Calculated properties

According to PBEsol, A15 Nb3Ga [Pm-3n] has a volume of 16.8 Å³ per atom. Measurements on it find a volume of 17.21 Å³/atom (diffraction).
At the HISS+SOC level, a slab cut parallel to the (11-20) plane of YScAu2Ga2 (film thickness ~9 Å) shows a calculated band gap of 0.00 eV.
At the r²SCAN+SOC level, a neutral Mg-on-Y antisite in Mg3Y3IrPt2 [P31m] (27-atom cell) shows a density of states within about 0.4 eV of the Fermi level of 0.564 states/eV per atom.
At the HSE06 level, Zr4Au4AlGa3 [P-43m] shows an energy of formation of -0.64 eV per atom.
According to r²SCAN, Sn4S5 [I4/m] (remark: without LO-TO splitting) has a top optical phonon of 205 cm⁻¹.
According to HISS, LiPF6 [Fm-3m] has a calculated smallest direct gap of 11.70 eV.
At the HSE06 level, the point defect Te_Mg in wurtz-stannite MgCu2SiS4 (1 out of 4) shows a substitution energy of 4.81 eV.
At the MS-PBEl level, the point defect Zn_Co in L21 TaCo2Al (1 out of 16) (remark: doubtful: it includes the strain energy of another functional's geometry) shows a substitution energy of 1.61 eV.
According to mBEEF, CsKOs2F12 [R-3m] has a volume of 16.9 Å³ per atom.
According to MACE-MPA-0 (machine-learned potential), the neutral point defect V_N (site 1 of 3) in Sc6N5 [C2/m] (scandium-rich, 33 atoms/cell) has a defect formation energy of 0.29 eV.
According to PBEsol, Ti6PdSb [Pm-3] has a Poisson's ratio (Hill average) of 0.297.
According to AM05, the point defect In_Si in Li2CdSiS4 [I-4] (1 out of 4) (remark: doubtful: it includes the strain energy of another functional's geometry) has a substitution energy of 2.32 eV.
According to rev-vdW-DF2, the point defect Re_Mo (next to 4 S and 2 Te) in a sheet of ordered MoS1.5Te0.5 (1 out of 12) (remark: doubtful) has a work function of 4.75 eV.
At the LDA level, Rb2CdCl2Br2 [I4/mmm] shows a mean electron mass of 0.41 electron masses.
At the HSE06 level, the point defect Zr_Y in YScAg4 [P4/mmm] (1 out of 4) shows a density of states within about 0.4 eV of the Fermi level of 0.329 states/eV per atom.
According to r²SCAN, the neutral point defect N_i in MoCuAl2 [Cmmm] (supercell size: 32 atoms) has a largest shift of a host atom of 0.210 Å.